## C5H5Cl3Ti in P21/m, at 1.5 GPa
PET-OMat-S+D3(BJ) (machine-learned potential) results
cell volume per atom: 12.7 Å³/atom
expt.: C5H5Cl3Ti (P21/m) at ambient pressure: volume 14.71 Å³/atom (296 K, diffraction)